First-principles data

| Formula | Space group | System | measured | Functional | Remark | Result |
|---|---|---|---|---|---|---|
| tetragonal Al2AsSb | P-4m2, tetragonal | - | - | HSE03 | - | calculated smallest direct gap 1.229 eV |
| trigonal SiGe | P-3m1, trigonal | biaxially strained by +3% in the (0001) plane, cell otherwise fixed | - | HSE | - | calculated smallest direct gap 0.279 eV |
| tetragonal AlB2N3 | I-4m2, tetragonal | biaxially strained by +1.6% in the (001) plane, cell otherwise fixed | - | PBE0@PBE | - | calculated smallest direct gap 5.589 eV |
| hR3-CaSi2 | - | - | resistivity 33.2 μΩ cm (3-layer polytype, polycrystal, 273 K) | GGA-PBEsol | - | phonon-limited resistivity at 300 K 34.9 μΩ cm |
| trigonal Nb2C (niobium carbide) | P-3m1, trigonal | - | - | GGA-PBEsol | - | resistivity times mean free path, ρλ (along c) 18.20 10⁻¹⁶ Ω m² |
| hcp Hf | P63/mmc, hexagonal | (0001) biaxial strain, ε = -1% | unstrained Hf (P63/mmc): volume 22.38 Å³/atom (diffraction) | AM05 | - | volume 21.3 Å³/atom |
| antiperovskite Sc3InC | Pm-3m | - | - | rev-vdW-DF2 | - | calculated band gap 0.00 eV |
| NbSiC2 | P-4m2 | - | - | GGA-PBEsol | - | volume 12.2 Å³/atom |
| cubic intermetallic CaPb3 | Pm-3m, cubic | lattice parameters set to LaPb3 values | - | PBE+D3(BJ) | without LO-TO splitting | highest zone-center phonon frequency 151 cm-1 |
| hexagonal diamond Si | P63/mmc | at 8 GPa | Si (phase not stated) at ambient pressure: electron mass 0.19 m_e (light electrons (smaller of two masses)) | revPBE | - | mean electron effective mass 0.27 m_e |
| double perovskite Ba2MgWO6 | Fm-3m, cubic | - | volume 13.32 Å³/atom (diffraction) | DFT-LDA | - | volume 12.8 Å³/atom |
| trigonal intermetallic Mg3Bi2 | P-3m1, trigonal | lattice parameters set to Mg3Sb2 values | unstrained Mg3Bi2 (P-3m1): bulk modulus 38.4 GPa (resonant ultrasound spectroscopy) | DFT-LDA | - | bulk modulus 58 GPa |
| cubic antiperovskite K3OI | - | - | - | r²SCAN | - | mean electron effective mass 0.35 m_e |
| Na2Te | Fm-3m | -0.8% biaxial strain in the (001) plane | - | GGA-PBE | - | calculated band gap 2.03 eV |
| tetragonal intermetallic NbRuAgAl | I-4m2, tetragonal | - | - | GGA-PBE | - | calculated band gap 0.00 eV |
| hexagonal intermetallic IrCuAl2 | P-6m2, hexagonal | - | - | DFT-LDA | - | density of states within about 0.2 eV of the Fermi level 0.543 states/eV per atom |
| tetragonal Al3P2Sb | I-4m2, tetragonal | (001) biaxial strain, ε = +1.6% | - | RPBE | - | calculated smallest direct gap 1.222 eV |
| 2H-CuGaO2 | P63/mmc, hexagonal | - | CuGaO2 (R-3m): volume 11.32 Å³/atom (diffraction) | rev-vdW-DF2 | - | volume 11.4 Å³/atom |
| CdTe (cadmium telluride) | - | under uniaxial strain of -2% in the [111] direction | - | Stillinger-Weber (force field) | - | energy relative to the unstrained cell 1.901 meV/atom; uniaxial stress, positive in tension -0.875 GPa |
| rhombohedral intermetallic ScAu | R-3m, rhombohedral | - | ScAu (CsCl type, Pm-3m): band gap 0 eV (a metal, no gap) | DFT-LDA | - | calculated band gap 0.00 eV |
| kotulskite (PdTe) | P63/mmc, hexagonal | (0001) biaxial strain, ε = -0.75% | - | GGA-PBEsol | - | strain normal to the (0001) plane 0.783 % |
| tetragonal PbTiO3 | - | (001) biaxial strain, ε = +2% | unstrained PbTiO3 (P4mm): Young's modulus 81 GPa (298 K), C11 235 GPa (single crystal, Brillouin scattering); unstrained PbTiO3 (tetragonal, P4mm): C12 90 GPa | GGA-PBEsol | - | hole mass (harmonic mean over directions) 0.486 m_e; shear modulus (Hill average) 28.50 GPa; Young's modulus (Hill average) 77.91 GPa; elastic constant C11 234.9 GPa; elastic constant C12 94.19 GPa |
| hexagonal NiAs (nickel arsenide) | P63/mmc, hexagonal | lattice parameters set to NiSb values | - | GGA-PBEsol | - | mean distance to the nearest neighbour 2.565 Å; mean distance from the As site to its 6 nearest neighbours 2.592 Å |
| wurtzite ZnS | P63mc | +3% biaxial strain in the (0001) plane | unstrained ZnS (phase not stated): electron mobility 0.0165 m²/(V s) (300 K, pure), hole mobility 10 cm²/(V s) (300 K, high-purity) | PBEsol on HSE06 bands + SOC | - | electron mobility at 300 K (mean over directions) 398.7 cm²/(V s); electron mobility at 300 K (in the strained plane, on average) 403.9 cm²/(V s); electron mobility at 300 K (normal to the strained plane) 388.3 cm²/(V s); hole mobility at 300 K (mean over directions) 59.24 cm²/(V s); hole mobility at 300 K (in the strained plane, on average) 34.30 cm²/(V s); hole mobility at 300 K (normal to the strained plane) 109.1 cm²/(V s) |